Computed values

Within DFT (PBE), AlBNP [P3m1] (+0.8% biaxial strain in the (0001) plane) is found to have a volume of 12 Å³/atom.
Within PBE+D3(BJ), silver subfluoride (Ag2F) [P-3m1] (+2% uniaxial strain along [1-100]) is found to have a density of states within about 0.2 eV of the Fermi level of 0.122 states/eV per atom.
Within DFT (PBEsol), Al2Nb [No. 191] is found to have a density of states within about 0.2 eV of the Fermi level of 0.604 states/eV per atom, a mean Fermi velocity of 4.291 10⁵ m/s, a Drude plasma energy (mean over directions) of 4.755 eV, a Drude plasma energy (in the basal plane) of 4.649 eV, a Drude plasma energy (along c) of 4.958 eV and a resistivity times mean free path, ρλ (mean over directions) of 11.37 10⁻¹⁶ Ω m².
NiHfGe [No. 216] (-3.6% biaxial strain in the (001) plane) was studied in DFT (PBEsol), where its electron effective mass equals 0.66 m_e.
In the lab, Cs2SiF6 (Fm-3m) shows a volume of 19.52 Å³/atom (diffraction). Within DFT-LDA, Cs2SiF6 [Fm-3m] is found to have a volume of 18 Å³/atom.
Within r2SCAN meta-GGA, AlNbTiC [No. 187] is found to have a formation energy of -0.8 eV/atom.
LiScS2 [R-3m] was studied in DFT (PBEsol), where its elastic constant C33 equals 92.51 GPa, its elastic constant C44 equals 30.71 GPa, its Poisson's ratio (Hill average) equals 0.226, its longitudinal speed of sound in a polycrystal equals 6.360 km/s, its transverse speed of sound in a polycrystal equals 3.786 km/s and its elastic Debye temperature equals 482.9 K.
Within DFT (PBEsol), Pt3Al [I4/mcm] (on the lattice of Pt3Ga) is found to have a density of states within about 0.4 eV of the Fermi level of 0.526 states/eV per atom.